Relaxed structures from a DFT study of Mn on Zr's site in HfZrO4 (Cmmm)

They can include metastable forms and reference structures, such as a clean host or a free molecule. Learned potentials proposed many of the starting structures, and made any amorphous part.

A periodic cell (Hf12MnO48Zr11, charge +3), relaxed in r2SCAN with forces of up to 0.31 eV/Å left:
72
Lattice="6.855 -6.8707 0 -6.855 -6.8707 0 0 0 -9.7154" pbc="T T T"
O -1.356 -10.305 -9.712
Hf 0.049 -6.849 -9.708
Hf 6.816 -6.85 -9.703
Hf -3.424 -3.496 -9.682
O 1.366 -3.425 -9.704
O -4.662 -6.904 -9.425
O -2.199 -6.908 -9.384
O 0.018 -12.404 -8.097
Zr 0.014 -10.284 -8.101
O 3.429 -8.987 -8.099
O -3.425 -8.847 -8.101
O 0.004 -8.171 -8.103
Mn -3.424 -7.104 -8.099
Zr 3.429 -6.904 -8.1
O -0.015 -5.533 -8.102
O -3.426 -4.798 -8.1
O 3.429 -4.736 -8.1
Zr -0.011 -3.414 -8.099
O -0.002 -1.3 -8.096
O -4.654 -6.908 -6.82
O -2.19 -6.903 -6.774
O -1.363 -10.295 -6.495
O 1.342 -10.271 -6.473
O 2.077 -6.856 -6.479
O 4.78 -6.852 -6.481
Hf 0.042 -6.85 -6.497
Hf 6.808 -6.848 -6.491
Hf -3.428 -3.497 -6.519
O -1.343 -3.402 -6.475
O 1.359 -3.434 -6.489
Hf 3.425 -3.537 -6.425
O 0.068 -12.412 -4.88
Zr -0.002 -10.286 -4.864
O -3.422 -8.958 -4.913
O 3.429 -9.004 -4.851
O -0.102 -8.156 -4.882
Zr -3.349 -6.875 -4.856
O -0.093 -5.548 -4.879
O -3.42 -4.813 -4.892
Zr -0.003 -3.416 -4.864
O 0.081 -1.289 -4.884
Zr 3.427 -6.933 -4.844
O 3.428 -4.762 -4.832
O -4.722 -6.881 -3.271
Hf 0.011 -13.723 -3.246
Hf -3.426 -10.273 -3.242
O -1.352 -10.305 -3.238
O 1.347 -10.276 -3.247
O -2.13 -6.88 -3.211
Hf -0.008 -6.852 -3.237
O 2.066 -6.881 -3.244
O 4.792 -6.88 -3.24
Hf -3.426 -3.437 -3.242
O -1.343 -3.405 -3.237
O 1.355 -3.433 -3.246
O 3.429 -4.762 -1.652
O 0.098 -12.418 -1.605
Zr 0.007 -10.287 -1.62
O -3.43 -8.958 -1.571
O 3.429 -9.003 -1.633
O -0.077 -8.16 -1.6
Zr -3.503 -6.875 -1.623
Zr 3.43 -6.932 -1.639
O -0.064 -5.542 -1.604
O -3.433 -4.813 -1.592
Zr 0.006 -3.416 -1.62
O 0.106 -1.286 -1.601
Hf 3.434 -3.537 -0.06
O 1.346 -10.273 -0.008
O 2.078 -6.852 -0.002
O 4.781 -6.855 -0.005
O -1.339 -3.4 -0.011

A periodic cell (Hf12MnO48Zr11, charge +3, atomic moments summing to 2.1 μB), relaxed in r2SCAN with forces of up to 0.32 eV/Å left:
72
Lattice="6.855 -6.8707 0 -6.855 -6.8707 0 0 0 -9.7154" pbc="T T T"
Hf -0.021 -6.868 -9.702
O 2.068 -6.871 -9.706
Hf 6.836 -6.862 -9.703
Hf -3.426 -3.499 -9.709
O -2.145 -6.89 -9.559
O -4.689 -6.873 -9.505
O -0.009 -12.412 -8.102
Zr 0.001 -10.301 -8.1
O 3.43 -9.026 -8.1
O -3.427 -8.824 -8.099
O 0.012 -8.192 -8.092
Mn -3.428 -6.935 -8.099
Zr 3.433 -6.883 -8.101
O 0.012 -5.541 -8.097
O -3.425 -4.908 -8.099
O 3.43 -4.713 -8.1
Zr 0.001 -3.429 -8.099
O -0.01 -1.321 -8.105
O -2.162 -6.871 -6.695
O -4.706 -6.889 -6.636
Hf -3.428 -10.286 -6.471
O -1.352 -10.294 -6.485
O 1.351 -10.315 -6.481
Hf -6.829 -6.867 -6.498
Hf 0.031 -6.86 -6.497
O 2.083 -6.869 -6.481
O 4.792 -6.871 -6.492
Hf -3.426 -3.498 -6.491
O -1.35 -3.441 -6.482
O 1.352 -3.42 -6.482
O 0.057 -12.422 -4.873
Zr -0.004 -10.303 -4.862
O -3.412 -8.961 -4.862
O 3.433 -9 -4.882
O -0.06 -8.18 -4.884
Zr -3.489 -6.873 -4.874
Zr 3.453 -6.884 -4.862
O -0.055 -5.551 -4.88
O -3.416 -4.787 -4.859
O 3.431 -4.749 -4.879
Zr -0.002 -3.428 -4.862
O 0.055 -1.311 -4.872
O -2.103 -6.873 -3.251
O 2.072 -6.873 -3.253
O -1.347 -10.328 -3.237
O 1.349 -10.278 -3.249
Hf 3.429 -10.296 -3.243
Hf -6.84 -6.866 -3.235
O -4.752 -6.873 -3.229
Hf -0.015 -6.866 -3.249
O 4.784 -6.873 -3.232
O 1.351 -3.458 -3.248
O -1.346 -3.407 -3.236
Hf 3.429 -3.444 -3.243
O 0.059 -12.422 -1.604
Zr 0.006 -10.3 -1.622
O -3.439 -8.962 -1.623
O 3.424 -9.001 -1.603
O -0.05 -8.182 -1.613
Zr -3.368 -6.874 -1.601
Zr 3.404 -6.885 -1.623
O -0.055 -5.552 -1.611
O -3.436 -4.786 -1.626
O 3.427 -4.749 -1.607
Zr 0.007 -3.433 -1.622
O 0.061 -1.31 -1.602
Hf -3.425 -10.285 -0.013
O -1.35 -10.29 -0.003
O 1.353 -10.312 -0.001
O 4.78 -6.869 -0.006
O -1.349 -3.444 -0.004
O 1.355 -3.424 0.001

A periodic cell (Hf12MnO48Zr11, charge +1, atomic moments summing to 2.1 μB), relaxed in r2SCAN with forces of up to 0.23 eV/Å left:
72
Lattice="6.855 -6.8707 0 -6.855 -6.8707 0 0 0 -9.7154" pbc="T T T"
Hf -6.822 -6.872 -9.699
Hf -0.021 -6.872 -9.7
O 2.071 -6.871 -9.713
O 4.789 -6.871 -9.711
Hf -3.426 -3.495 -9.711
O -4.708 -6.877 -9.567
O -2.151 -6.876 -9.552
O -0.014 -12.414 -8.098
Zr 0.001 -10.306 -8.099
O 3.429 -9.03 -8.099
O -3.426 -8.841 -8.099
O 0.02 -8.199 -8.102
Mn -3.427 -6.892 -8.098
Zr 3.427 -6.877 -8.099
O 0.018 -5.543 -8.101
O -3.426 -4.879 -8.099
O 3.429 -4.709 -8.1
Zr 0.003 -3.435 -8.1
O -0.017 -1.328 -8.098
O -4.7 -6.875 -6.651
O -2.144 -6.877 -6.63
Hf -3.427 -10.26 -6.484
O -1.347 -10.294 -6.48
O 1.349 -10.313 -6.482
Hf -6.832 -6.871 -6.5
Hf -0.032 -6.872 -6.5
O 2.069 -6.871 -6.487
O 4.789 -6.871 -6.486
Hf -3.426 -3.496 -6.488
O -1.346 -3.447 -6.479
O 1.348 -3.428 -6.482
O 0.054 -12.425 -4.876
Zr 0.004 -10.304 -4.863
O -3.432 -8.968 -4.851
O 3.429 -8.996 -4.879
O -0.046 -8.187 -4.872
Zr -3.406 -6.875 -4.899
Zr 3.424 -6.877 -4.869
O -0.049 -5.555 -4.873
O -3.431 -4.779 -4.852
O 3.429 -4.744 -4.886
Zr 0.004 -3.437 -4.863
O 0.052 -1.317 -4.876
O -1.345 -10.335 -3.244
O 1.348 -10.28 -3.241
Hf 3.429 -10.287 -3.242
Hf -6.831 -6.87 -3.244
O -4.75 -6.873 -3.241
O -2.101 -6.873 -3.242
Hf -0.018 -6.87 -3.241
O 2.075 -6.87 -3.239
O 4.784 -6.87 -3.244
O 1.348 -3.464 -3.24
Hf 3.429 -3.456 -3.243
O -1.346 -3.409 -3.244
O 0.052 -12.426 -1.611
Zr -0.001 -10.308 -1.621
O -3.421 -8.969 -1.633
O 3.429 -8.997 -1.605
O -0.048 -8.188 -1.609
Zr -3.443 -6.875 -1.579
Zr 3.435 -6.878 -1.615
O -0.05 -5.554 -1.608
O -3.421 -4.778 -1.631
O 3.429 -4.744 -1.599
Zr -0.001 -3.433 -1.621
O 0.048 -1.316 -1.612
Hf -3.425 -10.261 -0.001
O -1.346 -10.298 -0.002
O 1.349 -10.318 -0.005
O -1.346 -3.443 -0.003
O 1.349 -3.423 -0.005

A periodic cell (Hf12MnO48Zr11, charge +1, atomic moments summing to 3.8 μB), relaxed in r2SCAN with forces of up to 0.15 eV/Å left:
72
Lattice="6.855 -6.8707 0 -6.855 -6.8707 0 0 0 -9.7154" pbc="T T T"
Hf -6.824 -6.872 -9.702
Hf -0.028 -6.872 -9.702
O 2.072 -6.871 -9.712
O 4.786 -6.871 -9.714
Hf -3.427 -3.489 -9.713
O -4.709 -6.876 -9.572
O -2.141 -6.876 -9.573
O -0.013 -12.415 -8.1
Zr 0.002 -10.307 -8.1
O 3.429 -9.029 -8.1
O -3.426 -8.839 -8.099
O 0.019 -8.199 -8.1
Mn -3.427 -6.884 -8.1
Zr 3.428 -6.875 -8.1
O 0.016 -5.545 -8.1
O -3.426 -4.894 -8.1
O 3.429 -4.71 -8.1
Zr 0.001 -3.436 -8.1
O -0.015 -1.328 -8.1
O -4.709 -6.877 -6.628
O -2.143 -6.876 -6.627
Hf -3.425 -10.263 -6.481
O -1.347 -10.291 -6.481
O 1.35 -10.321 -6.482
Hf -6.824 -6.872 -6.498
Hf -0.028 -6.872 -6.499
O 2.072 -6.871 -6.486
O 4.786 -6.871 -6.487
Hf -3.425 -3.489 -6.487
O -1.347 -3.45 -6.48
O 1.35 -3.42 -6.483
O 0.047 -12.424 -4.874
Zr 0.004 -10.305 -4.861
O 3.429 -8.998 -4.881
O -0.039 -8.189 -4.872
Zr -3.424 -6.873 -4.902
Zr 3.43 -6.876 -4.869
O -0.041 -5.554 -4.874
O -3.428 -4.776 -4.852
O 3.429 -4.744 -4.884
Zr 0.003 -3.437 -4.861
O 0.044 -1.319 -4.872
O -3.428 -8.969 -4.85
O -1.345 -10.332 -3.242
O 1.348 -10.283 -3.241
Hf 3.429 -10.29 -3.242
Hf -6.834 -6.87 -3.242
O -4.755 -6.872 -3.239
O -2.096 -6.872 -3.246
Hf -0.017 -6.87 -3.242
O 2.076 -6.869 -3.242
O 4.783 -6.869 -3.242
O 1.348 -3.462 -3.241
Hf 3.429 -3.454 -3.242
O -1.345 -3.412 -3.242
O 0.044 -12.424 -1.611
Zr 0.001 -10.307 -1.622
O -3.425 -8.969 -1.634
O 3.429 -8.998 -1.603
O -0.041 -8.19 -1.612
Zr -3.426 -6.873 -1.58
Zr 3.429 -6.876 -1.615
O -0.043 -5.553 -1.61
O -3.424 -4.776 -1.632
O 3.429 -4.745 -1.599
Zr -0.001 -3.435 -1.622
O 0.042 -1.318 -1.612
Hf -3.427 -10.263 -0.003
O -1.348 -10.291 -0.001
O 1.35 -10.321 -0.003
O -1.348 -3.45 -0.002
O 1.35 -3.42 -0.003

A periodic cell (Hf12MnO48Zr11, charge -1, atomic moments summing to 3.9 μB), relaxed in r2SCAN:
72
Lattice="6.855 -6.8707 0 -6.855 -6.8707 0 0 0 -9.7154" pbc="T T T"
Hf -3.426 -10.274 -9.694
Hf -6.812 -6.872 -9.707
Hf -0.041 -6.872 -9.704
Hf -3.426 -3.47 -9.693
O -4.734 -6.873 -9.626
O -2.122 -6.873 -9.619
O -0.007 -12.415 -8.1
Zr 0.002 -10.307 -8.1
O -3.426 -9.027 -8.1
O 3.429 -8.973 -8.099
O 0.01 -8.2 -8.099
Mn -3.426 -6.874 -8.101
Zr 3.429 -6.872 -8.099
O 0.01 -5.544 -8.099
O 3.429 -4.771 -8.1
O -3.426 -4.716 -8.1
Zr 0.001 -3.437 -8.1
O -0.007 -1.329 -8.1
O -4.729 -6.873 -6.582
O -2.118 -6.872 -6.574
Hf -3.426 -10.274 -6.506
O -1.338 -10.316 -6.476
O 1.342 -10.299 -6.476
Hf -6.81 -6.872 -6.495
Hf -0.04 -6.872 -6.493
O 2.068 -6.872 -6.478
O 4.791 -6.872 -6.479
Hf -3.426 -3.471 -6.507
O -1.338 -3.428 -6.476
O 1.342 -3.445 -6.476
O 0.037 -12.422 -4.868
Zr 0.002 -10.307 -4.863
O -3.427 -8.982 -4.859
O 3.43 -8.982 -4.856
O -0.032 -8.193 -4.867
Zr -3.424 -6.872 -4.922
Zr 3.43 -6.872 -4.867
O -0.032 -5.551 -4.867
O -3.427 -4.762 -4.859
O 3.43 -4.762 -4.857
Zr 0.002 -3.437 -4.863
O 0.037 -1.322 -4.868
O -1.342 -10.32 -3.242
O 1.345 -10.295 -3.241
Hf 3.429 -10.294 -3.242
Hf -6.827 -6.872 -3.242
O -4.76 -6.872 -3.241
O -2.092 -6.872 -3.243
Hf -0.024 -6.872 -3.241
O 2.07 -6.872 -3.242
O 4.789 -6.872 -3.241
Hf 3.429 -3.451 -3.242
O -1.342 -3.424 -3.242
O 1.345 -3.449 -3.242
O 0.035 -12.422 -1.617
Zr 0.001 -10.307 -1.62
O -3.425 -8.982 -1.626
O 3.428 -8.982 -1.628
O -0.034 -8.192 -1.616
Zr -3.427 -6.872 -1.562
Zr 3.428 -6.872 -1.616
O -0.034 -5.552 -1.616
O -3.425 -4.762 -1.625
O 3.428 -4.762 -1.627
Zr 0.001 -3.437 -1.62
O 0.034 -1.322 -1.617
O -1.339 -10.317 -0.008
O 1.342 -10.298 -0.008
O 2.067 -6.872 -0.004
O 4.79 -6.872 -0.005
O -1.339 -3.427 -0.008
O 1.341 -3.445 -0.008

A periodic cell (Hf12MnO48Zr11, charge -3), relaxed in r2SCAN with forces of up to 0.11 eV/Å left:
72
Lattice="6.855 -6.8707 0 -6.855 -6.8707 0 0 0 -9.7154" pbc="T T T"
Hf -3.43 -10.24 -9.693
Hf -6.787 -6.872 -9.706
Hf -0.078 -6.872 -9.707
Hf -3.43 -3.505 -9.693
O -0.064 -12.405 -8.111
Zr -0.002 -10.307 -8.107
O -3.433 -8.987 -8.116
O 3.422 -8.999 -8.109
O 0.055 -8.209 -8.112
Zr 3.422 -6.872 -8.127
O 0.056 -5.534 -8.112
O -3.433 -4.758 -8.115
O 3.422 -4.745 -8.108
Zr -0.002 -3.437 -8.107
O -0.064 -1.339 -8.111
Mn -3.434 -6.874 -7.89
O -1.342 -10.285 -6.484
O 1.334 -10.328 -6.479
Hf -3.433 -10.225 -6.521
O -4.916 -6.872 -6.525
O -1.951 -6.872 -6.534
Hf 0.008 -6.872 -6.479
O 2.105 -6.872 -6.491
O 4.739 -6.872 -6.493
Hf 6.836 -6.872 -6.48
Hf -3.432 -3.518 -6.521
O -1.342 -3.458 -6.484
O 1.334 -3.415 -6.479
Zr -3.43 -6.872 -5.106
O -0.045 -12.408 -4.856
Zr -0.01 -10.307 -4.868
O -3.429 -8.989 -4.864
O 3.427 -8.991 -4.87
O 0.029 -8.207 -4.856
Zr 3.424 -6.872 -4.863
O 0.029 -5.537 -4.856
O -3.429 -4.755 -4.864
O 3.427 -4.753 -4.87
Zr -0.01 -3.436 -4.867
O -0.045 -1.336 -4.855
O 1.339 -10.319 -3.252
Hf 3.422 -10.295 -3.252
O -4.794 -6.872 -3.252
O -2.072 -6.872 -3.25
O 1.339 -3.425 -3.252
Hf 3.422 -3.449 -3.251
O -1.348 -10.296 -3.246
Hf -6.8 -6.872 -3.241
Hf -0.067 -6.872 -3.24
O 2.072 -6.872 -3.25
O 4.773 -6.872 -3.247
O -1.348 -3.449 -3.246
O -0.014 -12.41 -1.627
Zr -0.001 -10.307 -1.628
O -3.433 -8.992 -1.641
O 3.422 -8.993 -1.635
O 0.01 -8.205 -1.629
Zr -3.435 -6.872 -1.556
Zr 3.421 -6.873 -1.63
O 0.009 -5.539 -1.629
O -3.433 -4.753 -1.641
O 3.422 -4.752 -1.635
Zr -0.002 -3.437 -1.628
O -0.014 -1.333 -1.627
O -1.342 -10.29 -0.018
O 1.335 -10.326 -0.016
O -4.801 -6.872 -0.01
O -2.061 -6.872 -0.021
O 2.081 -6.872 -0.02
O 4.765 -6.872 -0.02
O -1.342 -3.455 -0.018
O 1.335 -3.419 -0.017

A periodic cell (Hf12MnO48Zr11, charge -3, atomic moments summing to 4 μB), relaxed in r2SCAN with forces of up to 0.19 eV/Å left:
72
Lattice="6.855 -6.8707 0 -6.855 -6.8707 0 0 0 -9.7154" pbc="T T T"
Hf -3.426 -10.26 -9.695
Hf -3.426 -3.484 -9.695
O -0.01 -12.42 -8.099
Zr 0.001 -10.307 -8.1
O -3.426 -9.01 -8.1
O 3.429 -8.981 -8.1
O 0.013 -8.195 -8.1
Mn -3.426 -6.873 -8.1
Zr 3.429 -6.872 -8.1
O 0.013 -5.549 -8.1
O 3.429 -4.763 -8.1
O -3.425 -4.734 -8.1
Zr 0.001 -3.437 -8.099
O -0.01 -1.324 -8.099
Hf -3.426 -10.261 -6.505
O -1.345 -10.299 -6.479
O 1.348 -10.312 -6.476
Hf -6.816 -6.872 -6.481
Hf -0.037 -6.872 -6.482
O 2.091 -6.872 -6.481
O 4.767 -6.872 -6.48
Hf -3.426 -3.484 -6.505
O -1.345 -3.444 -6.479
O 1.348 -3.432 -6.476
O -4.814 -6.872 -6.408
O -2.039 -6.873 -6.401
O -0.025 -12.417 -4.853
Zr 0.002 -10.307 -4.861
O 3.43 -8.982 -4.865
O 0.03 -8.198 -4.853
Zr -3.431 -6.872 -4.909
Zr 3.428 -6.872 -4.868
O 0.029 -5.546 -4.853
O 3.43 -4.762 -4.865
Zr 0.001 -3.437 -4.861
O -0.024 -1.327 -4.853
O -3.429 -8.996 -4.848
O -3.428 -4.748 -4.849
O -1.348 -10.3 -3.243
O 1.351 -10.315 -3.24
Hf 3.429 -10.289 -3.242
Hf -6.837 -6.872 -3.242
O -4.781 -6.872 -3.238
O -2.07 -6.872 -3.246
Hf -0.015 -6.872 -3.242
O 2.088 -6.871 -3.242
O 4.77 -6.872 -3.242
Hf 3.429 -3.456 -3.242
O -1.348 -3.443 -3.243
O 1.351 -3.43 -3.24
O -0.027 -12.417 -1.631
Zr 0.002 -10.307 -1.622
O -3.425 -8.996 -1.636
O 3.428 -8.982 -1.62
O 0.029 -8.198 -1.631
Zr -3.421 -6.872 -1.575
Zr 3.43 -6.872 -1.616
O 0.028 -5.546 -1.631
O 3.428 -4.762 -1.619
O -3.424 -4.748 -1.636
Zr 0.001 -3.437 -1.622
O -0.026 -1.327 -1.631
O -4.814 -6.872 -0.084
O -2.036 -6.873 -0.079
O -1.345 -10.303 -0.008
O 1.348 -10.316 -0.004
Hf -6.815 -6.872 -0.003
Hf -0.035 -6.872 -0.002
O 2.091 -6.872 -0.004
O 4.768 -6.872 -0.004
O -1.345 -3.441 -0.008
O 1.348 -3.428 -0.004

A periodic cell (Hf12MnO48Zr11, charge -2, atomic moments summing to 4.8 μB), relaxed in r2SCAN with forces of up to 0.24 eV/Å left:
72
Lattice="6.855 -6.8707 0 -6.855 -6.8707 0 0 0 -9.7154" pbc="T T T"
Hf -3.425 -10.26 -9.695
Hf -3.426 -3.484 -9.695
O -0.011 -12.414 -8.099
Zr 0.002 -10.307 -8.1
O -3.426 -9.008 -8.1
O 3.429 -8.983 -8.1
O 0.014 -8.201 -8.1
Mn -3.426 -6.872 -8.101
Zr 3.429 -6.872 -8.1
O 0.014 -5.543 -8.1
O 3.429 -4.761 -8.1
O -3.426 -4.736 -8.1
Zr 0.001 -3.437 -8.1
O -0.011 -1.33 -8.1
Hf -3.426 -10.26 -6.505
O -1.339 -10.301 -6.478
O 1.342 -10.314 -6.478
Hf -6.816 -6.872 -6.481
Hf -0.036 -6.872 -6.482
O 2.086 -6.872 -6.48
O 4.772 -6.872 -6.48
Hf -3.426 -3.484 -6.505
O -1.339 -3.443 -6.478
O 1.342 -3.429 -6.478
O -4.819 -6.872 -6.405
O -2.033 -6.872 -6.408
O -0.028 -12.411 -4.853
Zr 0.001 -10.308 -4.86
O 3.43 -8.984 -4.864
O 0.029 -8.204 -4.853
Zr -3.425 -6.872 -4.91
Zr 3.429 -6.872 -4.869
O 0.029 -5.54 -4.854
O 3.43 -4.76 -4.864
Zr 0 -3.437 -4.86
O -0.028 -1.333 -4.853
O -3.425 -8.996 -4.849
O -3.425 -4.748 -4.849
O -1.343 -10.299 -3.241
O 1.346 -10.316 -3.242
Hf 3.429 -10.29 -3.242
Hf -6.836 -6.872 -3.241
O -4.786 -6.872 -3.243
O -2.065 -6.872 -3.241
Hf -0.015 -6.872 -3.242
O 2.082 -6.872 -3.242
O 4.776 -6.872 -3.241
Hf 3.429 -3.455 -3.242
O -1.343 -3.445 -3.241
O 1.346 -3.428 -3.243
O -0.026 -12.41 -1.63
Zr 0.003 -10.307 -1.623
O -3.427 -8.996 -1.635
O 3.428 -8.984 -1.62
O 0.031 -8.204 -1.631
Zr -3.426 -6.872 -1.575
Zr 3.429 -6.872 -1.615
O 0.031 -5.54 -1.631
O 3.428 -4.76 -1.62
O -3.426 -4.748 -1.635
Zr 0.002 -3.437 -1.623
O -0.026 -1.333 -1.63
O -4.819 -6.872 -0.077
O -2.032 -6.872 -0.08
O -1.339 -10.301 -0.006
O 1.342 -10.314 -0.005
Hf -6.815 -6.872 -0.003
Hf -0.036 -6.872 -0.003
O 2.086 -6.872 -0.003
O 4.772 -6.872 -0.004
O -1.339 -3.443 -0.006
O 1.342 -3.43 -0.005

A periodic cell (Hf12MnO48Zr11, atomic moments summing to 2.9 μB), relaxed in r2SCAN with forces of up to 0.15 eV/Å left:
72
Lattice="6.855 -6.8707 0 -6.855 -6.8707 0 0 0 -9.7154" pbc="T T T"
Hf -3.426 -10.251 -9.711
Hf -6.817 -6.872 -9.701
Hf -0.037 -6.872 -9.7
O 2.07 -6.871 -9.712
O 4.787 -6.871 -9.713
Hf -3.426 -3.5 -9.706
O -4.71 -6.877 -9.58
O -2.143 -6.877 -9.578
O -0.014 -12.415 -8.1
Zr 0.002 -10.307 -8.1
O 3.429 -9.028 -8.1
O -3.426 -8.853 -8.1
O 0.02 -8.199 -8.1
Mn -3.427 -6.887 -8.1
Zr 3.428 -6.875 -8.1
O 0.017 -5.545 -8.099
O -3.426 -4.878 -8.1
O 3.429 -4.71 -8.1
Zr 0.001 -3.437 -8.1
O -0.017 -1.328 -8.1
O -4.708 -6.877 -6.624
O -2.142 -6.877 -6.619
Hf -3.426 -10.251 -6.488
O -1.344 -10.293 -6.479
O 1.347 -10.318 -6.479
Hf -6.815 -6.872 -6.5
Hf -0.035 -6.872 -6.5
O 2.072 -6.871 -6.487
O 4.788 -6.871 -6.487
Hf -3.426 -3.5 -6.494
O -1.344 -3.448 -6.479
O 1.347 -3.423 -6.48
O 0.046 -12.425 -4.872
Zr 0.003 -10.306 -4.864
O 3.429 -8.997 -4.881
O -0.038 -8.189 -4.871
Zr -3.425 -6.873 -4.907
Zr 3.43 -6.875 -4.872
O -0.04 -5.554 -4.872
O 3.429 -4.745 -4.885
Zr 0.002 -3.436 -4.864
O 0.043 -1.318 -4.87
O -3.428 -8.972 -4.846
O -3.428 -4.773 -4.849
O -1.343 -10.334 -3.243
O 1.347 -10.282 -3.241
Hf 3.429 -10.285 -3.242
Hf -6.831 -6.87 -3.242
O -4.756 -6.872 -3.24
O -2.096 -6.872 -3.245
Hf -0.02 -6.87 -3.242
O 2.077 -6.869 -3.242
O 4.781 -6.869 -3.242
O 1.347 -3.463 -3.241
Hf 3.429 -3.459 -3.242
O -1.344 -3.411 -3.243
O 0.044 -12.424 -1.612
Zr 0.001 -10.306 -1.619
O -3.425 -8.972 -1.637
O 3.429 -8.997 -1.603
O -0.04 -8.188 -1.614
Zr -3.426 -6.873 -1.576
Zr 3.429 -6.875 -1.612
O -0.042 -5.554 -1.612
O -3.425 -4.773 -1.635
O 3.429 -4.745 -1.599
Zr 0 -3.436 -1.619
O 0.042 -1.319 -1.613
O -1.345 -10.294 -0.004
O 1.347 -10.319 -0.005
O -1.345 -3.448 -0.005
O 1.347 -3.422 -0.004

A periodic cell (Hf12MnO48Zr11, charge +2, atomic moments summing to 4.6 μB), relaxed in r2SCAN with forces of up to 0.11 eV/Å left:
72
Lattice="6.855 -6.8707 0 -6.855 -6.8707 0 0 0 -9.7154" pbc="T T T"
Hf -6.834 -6.871 -9.704
Hf -0.024 -6.871 -9.7
O 2.07 -6.872 -9.711
O -4.709 -6.87 -9.562
O -2.145 -6.87 -9.56
O -0.014 -12.416 -8.103
Zr 0.003 -10.307 -8.101
O 3.429 -9.029 -8.1
O -3.426 -8.826 -8.1
O 0.019 -8.197 -8.096
Mn -3.426 -6.87 -8.1
Zr 3.429 -6.876 -8.1
O 0.018 -5.546 -8.096
O -3.426 -4.914 -8.1
O 3.429 -4.716 -8.099
Zr 0 -3.437 -8.099
O -0.015 -1.326 -8.103
O -4.707 -6.871 -6.639
O -2.143 -6.87 -6.638
Hf -3.426 -10.275 -6.476
O -1.349 -10.289 -6.484
O 1.352 -10.319 -6.482
Hf -6.827 -6.871 -6.5
Hf -0.017 -6.872 -6.496
O 2.074 -6.873 -6.48
O 4.788 -6.872 -6.489
Hf -3.426 -3.479 -6.479
O -1.35 -3.45 -6.482
O 1.352 -3.423 -6.483
O 0.045 -12.425 -4.873
Zr 0.002 -10.31 -4.865
O -3.431 -8.968 -4.854
O 3.434 -8.998 -4.879
O -0.042 -8.189 -4.871
Zr -3.438 -6.874 -4.896
Zr 3.437 -6.876 -4.868
O -0.041 -5.553 -4.873
O -3.43 -4.778 -4.856
O 3.435 -4.748 -4.88
Zr 0.002 -3.432 -4.865
O 0.046 -1.317 -4.871
O -1.346 -10.329 -3.241
O 1.348 -10.287 -3.243
Hf -6.832 -6.869 -3.244
O -4.752 -6.872 -3.235
O -2.099 -6.872 -3.25
Hf -0.02 -6.869 -3.24
O 2.076 -6.872 -3.246
O 4.783 -6.872 -3.238
O 1.349 -3.459 -3.243
Hf -3.426 -3.436 -3.242
O -1.345 -3.417 -3.241
Hf 3.429 -3.441 -3.242
O 0.045 -12.424 -1.611
Zr 0.001 -10.302 -1.618
O -3.422 -8.968 -1.63
O 3.424 -8.998 -1.605
O -0.043 -8.188 -1.613
Zr -3.413 -6.874 -1.589
Zr 3.422 -6.876 -1.616
O -0.041 -5.554 -1.611
O -3.422 -4.778 -1.629
O 3.423 -4.749 -1.604
Zr 0.001 -3.439 -1.618
O 0.045 -1.318 -1.613
Hf -3.426 -10.275 -0.009
O -1.35 -10.294 0
O 1.353 -10.321 -0.002
O 4.784 -6.872 -0.003
Hf -3.426 -3.479 -0.005
O -1.349 -3.448 -0.002
O 1.353 -3.419 0

A periodic cell (Hf12MnO48Zr11, charge +3), relaxed in r2SCAN with forces of up to 0.19 eV/Å left:
72
Lattice="6.855 -6.8707 0 -6.855 -6.8707 0 0 0 -9.7154" pbc="T T T"
O -1.366 -10.317 -9.709
O 1.341 -10.342 -9.702
Hf -6.812 -6.893 -9.702
Hf 0.075 -6.894 -9.694
O 2.084 -6.887 -9.693
O -1.374 -3.471 -9.705
O 1.335 -3.439 -9.708
O -4.751 -6.878 -9.583
O -2.228 -6.901 -9.344
O -0.022 -12.443 -8.078
Zr -0.03 -10.335 -8.091
O 3.431 -9.046 -8.096
O -3.43 -8.805 -8.093
O -0.02 -8.208 -8.087
Zr 3.491 -6.868 -8.104
O -0.02 -5.575 -8.091
O -3.436 -5.015 -8.097
O 3.43 -4.719 -8.097
Zr -0.024 -3.452 -8.093
O -0.034 -1.344 -8.086
Mn -3.32 -6.831 -7.969
O -4.642 -6.903 -6.796
O -2.147 -6.871 -6.707
O -1.374 -10.304 -6.472
O 1.34 -10.323 -6.489
Hf 0.094 -6.889 -6.475
O 2.097 -6.886 -6.495
O 4.776 -6.886 -6.456
Hf 6.804 -6.9 -6.494
O -1.382 -3.483 -6.478
O 1.331 -3.456 -6.484
Hf 3.403 -3.423 -6.465
Hf 3.404 -10.279 -6.43
O 0.082 -12.455 -4.884
Zr -0.007 -10.325 -4.857
O 3.409 -9.002 -4.859
O -3.451 -8.946 -4.878
O -0.064 -8.196 -4.873
O -0.067 -5.586 -4.87
O -3.456 -4.805 -4.886
O 3.406 -4.746 -4.868
Zr -0.007 -3.459 -4.856
O 0.067 -1.333 -4.877
Zr 3.397 -6.856 -4.828
Zr -3.423 -6.88 -4.744
O -1.36 -10.344 -3.247
O 1.338 -10.303 -3.234
O -4.758 -6.88 -3.207
O -2.133 -6.879 -3.218
Hf -0.04 -6.892 -3.221
O 2.055 -6.878 -3.226
O 4.765 -6.875 -3.245
Hf 6.832 -6.891 -3.238
Hf -3.437 -3.463 -3.227
O 1.335 -3.474 -3.233
O -1.363 -3.434 -3.245
Hf 3.417 -3.438 -3.227
O 0.031 -12.448 -1.618
Zr -0.022 -10.336 -1.616
O -3.418 -8.956 -1.612
O 3.416 -9.007 -1.613
O -0.076 -8.201 -1.583
Zr 3.439 -6.856 -1.621
O -0.084 -5.585 -1.581
O -3.416 -4.796 -1.605
O 3.415 -4.743 -1.605
Zr -0.021 -3.451 -1.615
O 0.03 -1.334 -1.616
Zr -3.557 -6.88 -1.506
Hf -3.445 -10.275 0
Hf 3.41 -10.295 -0.034
O 4.776 -6.882 -0.005
